According to OFR2, antiperovskite Co$_{3}$MgC has a volume of 10 Å^3/atom.

According to DFT (r2SCAN), Sc$_{2}$InAlN$_{4}$ (No. 156) has a lattice constant a of 3.431 Å, a lattice parameter c of 10.71 Å, a crystal density of 4.376 g/cm^3 and an average nearest-neighbor distance of 2.026 Å.

According to DFT-LDA, KCo$_{2}$As$_{2}$ (No. 139) has a near-Fermi-level density of states (DOS, window half-width ≈ 0.2 eV) of 0.497 states/eV per atom.

At the hybrid DFT (HSE06) level, Gd$_{3}$YO$_{4}$F$_{4}$ (No. 8) shows a volume of 14 Å^3/atom.

At the DFT (r2SCAN) level, A15 elemental iron (No. 223) (biaxially strained by +1.2% in the (001) plane) shows a lowest ω$_{opt}$(Γ) (< 0 if imaginary) of 95.51 cm-1.

According to DFT-LDA, Ti$_{2}$Pt$_{2}$GeSi (No. 160) has an orientationally averaged effective hole mass (harmonic average) of 0.705 m0.

According to mBEEF, SnGeS2 (Pm) (remark: doubtful: it includes the strain energy of another functional's geometry) has a formation energy of -0.3 eV atom⁻¹.

According to rVV10, SbAsTeSe$_{2}$ (No. 8) has a formation energy of -0.1 eV atom⁻¹.

According to DFT (PBEsol), HgN$_{2}$ (No. 12) (remark: without LO-TO splitting) has a maximum zone-center phonon frequency (no LO-TO splitting) of 2375 cm-1.

At the DFT (PBEsol) level, CsRbK2Cd4As4 (C2/m) (-1.2% uniaxial strain along [001]) shows a lowest ω$_{opt}$(Γ) (< 0 if imaginary) of 29.93 cm-1.

According to rVV10, HfVSe2Te2 (P-3m1) has a formation energy of -0.6 eV atom⁻¹.

At the DFT (r2SCAN) level, B$_{2}$PSb (No. 160) (biaxially strained by +1.5% in the (11$\bar{2}$0) plane) shows a lattice constant a of 3.505 Å, a lattice parameter c of 17.33 Å, a crystal density of 4.757 g/cm^3, an average nearest-neighbor distance of 2.047 Å, a d$_{min}$(P–first shell) of 1.949 Å and a longest P bond length in the first coordination shell of 2.129 Å.

At the PET-OMat-S+D3(BJ) (machine-learned potential) level, AgCaCoH$_{6}$ (No. 216) shows a longitudinal acoustic velocity (polycrystalline average) of 4.751 km s⁻¹, a transverse elastic wave velocity in the polycrystal of 2.580 km s⁻¹ and a Θ$_{D}$ (elastic) of 423.1 K.

At the DFT (r2SCAN) level, EuLiSF (No. 129) shows a total magnetic moment per atom of 1.8 μB/atom.

According to r²SCAN+D3(BJ), BiSbO4 (Cm) has a volume of 15 Å^3/atom. Experiment gives BiSbO4 (C2/c) a volume of 12.86 Å³/atom (293 K, diffraction).

According to PET-OMat-S (machine-learned potential), V$_{3}$TiRh$_{2}$ (No. 99) has a K$_{0}$ of 187 GPa.

According to DFT (PBEsol), ScNi$_{4}$Cu (No. 216) has a near-Fermi-level density of states (DOS, window half-width ≈ 0.2 eV) of 1.038 states/eV per atom.

At the r²SCAN+D3(BJ) level, BiAsSe3 (R3m) (at 1 GPa) shows a calculated E$_{gap}$ of 0.5 eV.

At the hybrid DFT (HSE06) level, LaCu$_{2}$Pt$_{3}$ (No. 65) shows a volume of 18 Å^3/atom.

According to DFT (PBEsol), Cl2 F2 In1 Rb1 (P4/mmm) has a transverse elastic wave velocity in the polycrystal of 2.281 km s⁻¹ and a Θ$_{D}$ (elastic) of 262.9 K.

At the SCAN level, Ag2SrI4 (C2/m) (remark: doubtful: it includes the strain energy of another functional's geometry) shows a formation energy of -1.1 eV atom⁻¹.

At the GW (G0W0 from r²SCAN) level, CdSnS2 (C2/m) (-1.2% biaxial strain in the (001) plane) shows a calculated E$_{gap}$ of 0.3 eV.

According to DFT (PBEsol), VSeTe (C2/m) has a formation energy of -0.5 eV atom⁻¹.

At the MACE-MPA-0 (machine-learned potential) level, Y$_{2}$Au$_{2}$Te (No. 187) (remark: without LO-TO splitting) shows a maximum zone-center phonon frequency (no LO-TO splitting) of 161 cm-1.